First-principles data

r²SCAN gives Ta$_{4}$Te$_{5}$S$_{3}$ (Cm) (remark: doubtful: it includes the strain energy of another functional's geometry) a formation energy per atom of -0.70 eV/atom.

r2SCAN+rVV10 predicts that MoVPt$_{2}$S$_{8}$ (P2) (lattice parameters set to MoVPt$_{2}$Se$_{8}$ values) has an avg. NN distance r$_{NN}$ of 2.350 Å and an average of the 3 shortest interatomic distances from the S site of 2.442 Å.

GFN1-xTB (tight binding) gives MoPd$_{7}$ (I4/mmm) (biaxial ε$_{∥}$ = -2.25%, (100) plane) an elastic strain energy of 8.221 meV per atom and a direction-averaged in-plane stress σ$_{ip}$ (positive for tension) of -4.002 GPa.

GGA-PBEsol predicts that Ba$_{2}$MnS$_{4}$ (Fmmm) (remark: not the ground state) has a magnetic moment per atom of 0.00 μB/atom.

HSE06+D3 gives LiYO2 (P4/nmm) a volume per atom of 12.1 A^3/atom. Experimentally, LiYO2 (P21/c) has a volume of 12.87 Å³/atom (diffraction).

PET-OMat-S (machine-learned potential) gives FePd$_{5}$ (R32) (remark: without LO-TO splitting) a highest-frequency Γ mode without LO–TO splitting of 221 cm⁻¹.

r2SCAN-L predicts that GeAsSe (Pnna) has a calculated lowest direct band-gap energy E$_{dir}$ of 1.742 eV.

r²SCAN predicts that In$_{3}$Ga$_{3}$P$_{2}$As$_{4}$ (P3m1) (biaxial ε$_{∥}$ = +2.4%, (11$\bar{2}$0) plane) has an a-axis length of 4.163 Å, a c-axis lattice parameter of 20.81 Å, a calculated density of 4.959 g cm⁻³, an avg. NN distance r$_{NN}$ of 2.509 Å, a minimum distance from Ga to its nearest neighbors of 2.406 Å and a distance from gallium to the furthest atom in its first coordination sphere of 2.546 Å.

optB88-vdW gives Sc$_{4}$ZrAg$_{5}$ (P4/mmm) a formation energy per atom of -0.22 eV/atom.

r²SCAN gives Ni$_{7}$Si (Fm$\bar{3}$m) (remark: doubtful) a formation energy per atom of -0.20 eV/atom.

GGA-PBEsol gives monoclinic ScHgCuTe3 (Cm) a bulk modulus B of 48 GPa.

HSE predicts that NbCoNO (P4/nmm) has a calculated electronic band gap of 0.00 eV.

mBEEF gives WMo$_{3}$S$_{4}$Se$_{2}$Te$_{2}$ (P3m1) (P3m1 ordered phase, 8% dissimilar pairs) (remark: doubtful: it includes the strain energy of another functional's geometry) a formation energy per atom of -0.57 eV/atom.

r²SCAN predicts that AgMnSnSe$_{4}$ (Imma) has a calculated electronic band gap of 0.00 eV.

r²SCAN predicts that Ba$_{4}$Pt$_{2}$AuZn (P$\bar{6}$m2) (+2.4% (11$\bar{2}$0) biaxial strain, out-of-plane dimension fixed) has an avg. NN distance r$_{NN}$ of 3.033 Å, a minimum distance from Au to its nearest neighbors of 2.725 Å and a distance from gold to the furthest atom in its first coordination sphere of 2.728 Å.

PET-OMAD-S (machine-learned potential) gives BaZnInGa$_{2}$ (Imm2) a wavenumber of the lowest-lying optical phonon at the Brillouin zone centre (negative if imaginary) of 62.01 cm⁻¹.

DD-r2SCANH gives C$_{10}$H$_{10}$Br$_{6}$IN$_{2}$P (C2/m) (pressurized to 3 GPa) a calculated lowest direct band-gap energy E$_{dir}$ of 2.289 eV.

PET-OMat-S (machine-learned potential) predicts that Co$_{2}$PtNiSi$_{2}$ (P$\bar{4}$m2) has a wavenumber of the lowest-lying optical phonon at the Brillouin zone centre (negative if imaginary) of 133.7 cm⁻¹.

GGA-PBEsol predicts that PtCo5Al6 (Cmmm) (remark: without LO-TO splitting) has a highest-frequency Γ mode without LO–TO splitting of 406 cm⁻¹.

r²SCAN gives GaAl$_{2}$P$_{2}$As (P3m1) a formation energy per atom of -0.63 eV/atom.

r²SCAN predicts that Ru$_{3}$Ga$_{2}$B$_{2}$ (Cmmm) has a calculated density of 9.744 g cm⁻³, an avg. NN distance r$_{NN}$ of 2.253 Å, an a-axis length of 3.041 Å, a b-axis length of 17.85 Å, a c-axis lattice parameter of 2.915 Å and an average of the 14 shortest interatomic distances from the Ga site of 2.740 Å.

r2SCAN+D4 gives C4H4N8 (P21/c) (at 1 GPa) (remark: doubtful) a hole effective mass (harmonic mean over directions) of 3.317 m₀.

GGA-PBEsol predicts that AgZn$_{2}$GaO$_{4}$ (I$\bar{4}$2m) has a DOS within ~0.2 eV of E$_{F}$ of 0.221 states/eV per atom.

EAM (force field) gives W$_{5}$Ta (P4/mmm) (biaxial ε$_{∥}$ = -2%, (001) plane) an elastic strain energy of 19.80 meV per atom and a direction-averaged in-plane stress σ$_{ip}$ (positive for tension) of -9.819 GPa.

GGA-PBEsol predicts that stannite Cu$_{2}$HgSnSe$_{4}$ (I$\bar{4}$2m) (biaxial ε$_{∥}$ = -1%, (001) plane) has a reflectivity R(λ = 589 nm) of 32.16 %, a refractive index n (λ = 589 nm) of 3.000, an imaginary part of the refractive index at 589 nm of 1.300, a refractive index n (λ = 193 nm) of 1.821 and an imaginary part of the refractive index at 193 nm of 1.962.

HLE16 gives C$_{10}$H$_{12}$O$_{8}$ (P$\bar{1}$) (pressurized to 2 GPa) a calculated electronic band gap of 3.26 eV.

r²SCAN gives CaAuAs (I41md) a calculated density of 7.495 g cm⁻³, an avg. NN distance r$_{NN}$ of 2.752 Å, an a-axis length of 4.241 Å, a c-axis lattice parameter of 15.37 Å and a smallest separation between any gold atom and another atom of 2.503 Å.

HSE gives BaLa$_{2}$Hg$_{4}$ (Immm) a DOS within ~0.2 eV of E$_{F}$ of 0.775 states/eV per atom.

v2-sregTM gives MgPt$_{4}$PdSb (P4/mmm) (biaxial ε$_{∥}$ = -1.5%, (001) plane) a calculated electronic band gap of 0.00 eV.

r2SCAN+D3(BJ) gives C$_{8}$H$_{10}$N$_{2}$ (P2$_{1}$/c) (pressurized to 4 GPa) a distance from carbon to the furthest atom in its first coordination sphere of 1.154 Å and a change in cell volume of -15.83 %.

HSE predicts that CuSc$_{2}$AlO$_{5}$ (P3m1) has a calculated lowest direct band-gap energy E$_{dir}$ of 1.488 eV and an optical transition energy (median) of 9.010 eV.

DFT-LDA predicts that a sheet of MgC12 (remark: doubtful: it includes the strain energy of another functional's geometry) has a formation energy per atom of 0.13 eV/atom.